{"compound": "Co2PtNi", "space_group": "Cmmm", "method": "revTPSS", "magnetic moment [μB/atom]": 1.15}
{"compound": "MnCoNi", "space_group": "P3m1", "system": "(0001) in-plane biaxial strain of -3%", "method": "DFT (PBEsol)", "remark": "doubtful", "magnetic moment [μB/atom]": 0.14}
{"compound": "perovskite KNiF3", "method": "vdW-DF-cx", "magnetic moment [μB/atom]": 0.00}
{"compound": "BeVN2", "space_group": "P63/mmc", "method": "DFT (PBEsol)", "magnetic moment [μB/atom]": 0.14}
{"compound": "K2VTa6O18", "space_group": "C2/m", "method": "DFT (r2SCAN)", "magnetic moment [μB/atom]": 0.04}
{"compound": "Co3Ni3Cd2N2", "space_group": "Pmmm", "system": "uniaxial strain ε = +4.5% along [100]", "method": "AM05", "magnetic moment [μB/atom]": 0.33}
{"compound": "Fe3Sn", "space_group": "Pm-3m", "system": "in the unit cell of Fe3Ga", "method": "LDA (VWN)", "magnetic moment [μB/atom]": 1.52, "observed": "unstrained Fe3Sn (P63/mmc): saturation moment per atom 1.7 μB (single crystal, 2 K, SQUID magnetometry)"}
{"compound": "CoAgAl2", "space_group": "P4mm", "system": "in the unit cell of CoCuAl2", "method": "DFT (PBEsol)", "magnetic moment [μB/atom]": 0.16}
{"compound": "TiReS4", "space_group": "P-6m2", "system": "under 2 GPa", "method": "rev-vdW-DF2", "magnetic moment [μB/atom]": 0.05}
{"compound": "Ti2NbVO8", "space_group": "Cmm2", "method": "DFT (r2SCAN)", "magnetic moment [μB/atom]": 0.17}
{"compound": "TmYAg2", "space_group": "Fm-3m", "system": "(111) in-plane biaxial strain of +0.75%", "method": "DFT (PBE)", "magnetic moment [μB/atom]": 0.33}
{"compound": "Mn2FeB2O6", "space_group": "Pnnm", "method": "PBE+U", "magnetic moment [μB/atom]": 0.00}
{"compound": "VBr2", "space_group": "P-3m1", "method": "HSEsol", "remark": "not the ground state", "magnetic moment [μB/atom]": 1.00}
{"compound": "La3Co8B2Si4", "space_group": "Fmmm", "method": "DFT (PBE)", "magnetic moment [μB/atom]": 0.00}
{"compound": "Ti2NbVS8", "space_group": "Pmmm", "method": "DFT (LDA)", "magnetic moment [μB/atom]": 0.00}
{"compound": "GdPt3", "space_group": "Pm-3m", "method": "PBEsol+U", "magnetic moment [μB/atom]": 1.76}
{"compound": "Li4NbCo3O8", "space_group": "R-3m", "method": "DFT (PBE)", "magnetic moment [μB/atom]": 0.62}
{"compound": "Li3Mn3SbO8", "space_group": "C2/m", "system": "(001) in-plane biaxial strain of +3.6%", "method": "DFT (PBEsol)", "magnetic moment [μB/atom]": 0.20}
{"compound": "CoPt2Ni", "space_group": "Cmmm", "system": "(100) in-plane biaxial strain of +1.5%", "method": "DFT (PBEsol)", "remark": "not the ground state", "magnetic moment [μB/atom]": 0.00}
{"compound": "CoAl", "space_group": "Pmm2", "method": "DFT (PBE)", "magnetic moment [μB/atom]": 0.41}
{"compound": "B2 FeCo", "method": "AM05", "magnetic moment [μB/atom]": 2.23, "observed": "saturation moment per atom 2.35 μB (CuZn type, 0 K, ordered state)"}
{"compound": "In3Mn2CoO9", "space_group": "Cmc21", "method": "PBE+U", "magnetic moment [μB/atom]": 0.00}
{"compound": "La2TiGaO6", "space_group": "P4/mmm", "system": "at 5 GPa", "method": "hybrid DFT (HSE06)", "magnetic moment [μB/atom]": 0.09}
{"compound": "Sr2CuWO6", "space_group": "I4/m", "method": "BLYP", "remark": "doubtful: the run may have ended in a false, metastable or unconverged electronic or spin state", "magnetic moment [μB/atom]": 0.00}
{"compound": "Na2InMnF8", "space_group": "Cmcm", "method": "PBE+U", "magnetic moment [μB/atom]": 0.33}
{"compound": "SrMnO3", "space_group": "C2221", "method": "DFT (PBE)", "remark": "not the ground state", "magnetic moment [μB/atom]": 0.60}
{"compound": "LaFeO3", "space_group": "R-3c", "system": "starting from the R-3c structure", "method": "PBE+rVV10L", "magnetic moment [μB/atom]": 0.59, "observed": "LaFeO3 (orthorhombic perovskite, Pnma): saturation moment per atom 0.0088 μB (single crystal, in a saturating field, weak ferromagnetic moment of canted antiferromagnet, bulk)"}
{"compound": "SrCo3Ru4O12", "space_group": "Im-3", "method": "DFT (r2SCAN)", "magnetic moment [μB/atom]": 0.55}
{"compound": "Mn2FeTe3", "space_group": "R32", "method": "DFT (PBE)", "magnetic moment [μB/atom]": 1.60}
{"compound": "ReMoSe4", "space_group": "P-6m2", "method": "DFT (LDA)", "magnetic moment [μB/atom]": 0.01}
{"compound": "Cs2NaFeF6", "space_group": "Fm-3m", "system": "(001) in-plane biaxial strain of -4.5%", "method": "mBJ", "magnetic moment [μB/atom]": 0.50}
{"compound": "YBaCuRuO5", "space_group": "P4mm", "system": "(001) in-plane biaxial strain of +1.6%", "method": "DFT (PBEsol)", "remark": "doubtful", "magnetic moment [μB/atom]": 0.07}